1. Ti2FeB6 (P6/mmm, no. 191): DFT-r2SCAN largest atomic magnetic moment 2.16 μ_B, magnetization 0.32 T, magnitude of the spin polarisation of the Fermi-level density of states 72 %, energy by which FM order is favored over the best competing order 31 meV per magnetic atom
2. CrS (C2/c, no. 15): DFT-HSE06 largest atomic magnetic moment 3.41 μ_B, magnetization 0.00 T [measured: ordered moment = 3.4 μB (monoclinic, for Cr, neutron diffraction)]
3. hcp Fe: DFT-r2SCAN largest atomic magnetic moment 2.87 μ_B, magnetization 2.65 T, magnitude of the spin polarisation of the Fermi-level density of states 74 %, energy by which FM order is favored over the best competing order 110 meV per magnetic atom [measured: Fe (cubic): saturation magnetisation = 2.19 T (0 K); Fe (γ (fcc)): ordered moment = 0.7 μB (for Fe, precipitates in fcc copper, 1.5-4.6 K, neutron diffraction)]
4. Ba3RhNb4O15 (P4/mbm): DFT-r2SCAN (remark: the magnetic order is undecided) largest atomic magnetic moment 0.45 μ_B, magnetization 0.04 T, magnitude of the spin polarisation of the Fermi-level density of states 100 %, energy by which FM order is favored over the best competing order 0.0 meV per magnetic atom
5. Ni9Ge (Cmmm, no. 65): DFT-r2SCAN (remark: the magnetic order is undecided) largest atomic magnetic moment 0.85 μ_B, magnetization 0.57 T, magnitude of the spin polarisation of the Fermi-level density of states 66 %, energy by which FM order is favored over the best competing order 4 meV per magnetic atom
6. Ag2Zn3O4 (P-42m, no. 111): DFT-r2SCAN largest atomic magnetic moment 0.24 μ_B, magnetization 0.00 T, energy by which FM order is favored over the best competing order -14 meV per magnetic atom
7. Fe2SiO4 (Fddd): DFT-r2SCAN largest atomic magnetic moment 3.34 μ_B, magnetization 0.00 T, energy by which FM order is favored over the best competing order -27 meV per magnetic atom [measured: Fe2SiO4 (Pnma): ordered moment = 4.41 μB (single crystal, for Fe, single-crystal neutron diffraction)]
8. Nb4MnC2 (Cmcm, no. 63): DFT-r2SCAN largest atomic magnetic moment 2.56 μ_B, magnetization 0.00 T, magnitude of the spin polarisation of the Fermi-level density of states 0.00 %, energy by which FM order is favored over the best competing order -16 meV per magnetic atom
9. FePdSb4 (P2_12_12, no. 18): DFT-r2SCAN largest atomic magnetic moment 1.60 μ_B, magnetization 0.00 T, magnitude of the spin polarisation of the Fermi-level density of states 0.00 %, energy by which FM order is favored over the best competing order -50 meV per magnetic atom
10. CuSiO3 (C2/c, no. 15): r2SCAN+U largest atomic magnetic moment 0.72 μ_B, magnetization 0.00 T, energy by which FM order is favored over the best competing order -15 meV per magnetic atom
11. MgNi15Ge4 (P4/mmm): DFT-r2SCAN (remark: the magnetic order is undecided) largest atomic magnetic moment 0.51 μ_B, magnetization 0.13 T, magnitude of the spin polarisation of the Fermi-level density of states 62 %, energy by which FM order is favored over the best competing order 1 meV per magnetic atom
12. BaFeTe3 (Aea2): DFT-r2SCAN largest atomic magnetic moment 3.24 μ_B, magnetization 0.00 T, energy by which FM order is favored over the best competing order -69 meV per magnetic atom
13. MnGa2Cl8 (Pc, no. 7): r2SCAN+U+rVV10 (remark: the magnetic order is undecided) largest atomic magnetic moment 4.49 μ_B, magnetization 0.21 T, energy by which FM order is favored over the best competing order 0.0 meV per magnetic atom
14. Cu2RuO3 (C2/m, no. 12): DFT-r2SCAN largest atomic magnetic moment 0.70 μ_B, magnetization 0.00 T, magnitude of the spin polarisation of the Fermi-level density of states 0.00 %, energy by which FM order is favored over the best competing order -7 meV per magnetic atom
15. BaSr5TiRu3TaO18 (R3, no. 146): DFT-r2SCAN largest atomic magnetic moment 1.47 μ_B, magnetization 0.00 T, energy by which FM order is favored over the best competing order -41.8 meV per magnetic atom
16. CuAuCrO5 (C2/m, no. 12): r2SCAN+U largest atomic magnetic moment 0.42 μ_B, magnetization 0.00 T, energy by which FM order is favored over the best competing order -42 meV per magnetic atom
17. MnRu2Se5 (P21): r2SCAN+rVV10 largest atomic magnetic moment 4.26 μ_B, magnetization 0.00 T, energy by which FM order is favored over the best competing order -192 meV per magnetic atom
18. Cu3ZrO4 (P1, no. 1): DFT-r2SCAN largest atomic magnetic moment 0.60 μ_B, magnetization 0.00 T, magnitude of the spin polarisation of the Fermi-level density of states 0.00 %, energy by which FM order is favored over the best competing order -36 meV per magnetic atom
19. DyCrGeO5 (C2/c, no. 15): DFT-r2SCAN (remark: 4f moments left out) largest atomic magnetic moment 2.30 μ_B, magnetization 0.00 T, energy by which FM order is favored over the best competing order -16 meV per magnetic atom
20. Fe7Pd4Ga (P-3m1): DFT-r2SCAN largest atomic magnetic moment 3.21 μ_B, magnetization 0.00 T, magnitude of the spin polarisation of the Fermi-level density of states 0.00 %, energy by which FM order is favored over the best competing order -5 meV per magnetic atom
21. FeZrO2(O2) (Pc, no. 7): r2SCAN+U largest atomic magnetic moment 3.42 μ_B, magnetization 0.00 T, energy by which FM order is favored over the best competing order -10 meV per magnetic atom
22. CuNiF7 (C2/c, no. 15): DFT-r2SCAN largest atomic magnetic moment 1.15 μ_B, magnetization 0.00 T, energy by which FM order is favored over the best competing order -31 meV per magnetic atom
23. Ni3FeV4Te8 (Pm, no. 6): r2SCAN+rVV10 (remark: the magnetic order is undecided) largest atomic magnetic moment 2.82 μ_B, magnetization 0.00 T, magnitude of the spin polarisation of the Fermi-level density of states 0.00 %
24. V5Ru2Pt3 (C2/m, no. 12): DFT-r2SCAN largest atomic magnetic moment 0.74 μ_B, magnetization 0.00 T, magnitude of the spin polarisation of the Fermi-level density of states 0.00 %, energy by which FM order is favored over the best competing order -10 meV per magnetic atom
25. Y2RuO5 (P21/c): DFT-r2SCAN largest atomic magnetic moment 1.15 μ_B, magnetization 0.00 T, energy by which FM order is favored over the best competing order -7 meV per magnetic atom
26. FeNi2Ge3 (Pnma, no. 62): DFT-r2SCAN largest atomic magnetic moment 1.90 μ_B, energy by which FM order is favored over the best competing order -28.5 meV per magnetic atom
27. La2MgNiO5 (P2_1/m, no. 11): r2SCAN+U largest atomic magnetic moment 1.64 μ_B, magnetization 0.00 T, energy by which FM order is favored over the best competing order -71 meV per magnetic atom
28. Mn4Ir2Si (Pmmm, no. 47): DFT-r2SCAN largest atomic magnetic moment 3.65 μ_B, magnetization 0.00 T, magnitude of the spin polarisation of the Fermi-level density of states 0.00 %, energy by which FM order is favored over the best competing order -198 meV per magnetic atom
29. BaRhO3 (Pnma, no. 62): DFT-r2SCAN (remark: the magnetic order is undecided) largest atomic magnetic moment 0.55 μ_B, magnetization 0.00 T, magnitude of the spin polarisation of the Fermi-level density of states 0.00 %, energy by which FM order is favored over the best competing order -1.7 meV per magnetic atom
30. Bi2Ni2S5 (C2/m, no. 12): r2SCAN+rVV10 largest atomic magnetic moment 1.40 μ_B, magnetization 0.00 T, energy by which FM order is favored over the best competing order -61 meV per magnetic atom
31. NdRu2O5 (Pnma): DFT-r2SCAN (remark: 4f moments left out) largest atomic magnetic moment 0.83 μ_B, magnetization 0.00 T, magnitude of the spin polarisation of the Fermi-level density of states 0.00 %, energy by which FM order is favored over the best competing order -11 meV per magnetic atom
32. RbNdTa2O6 (P1, no. 1): DFT-r2SCAN (remark: 4f moments left out; the magnetic order is undecided) largest atomic magnetic moment 0.08 μ_B, magnetization 0.01 T, magnitude of the spin polarisation of the Fermi-level density of states 5 %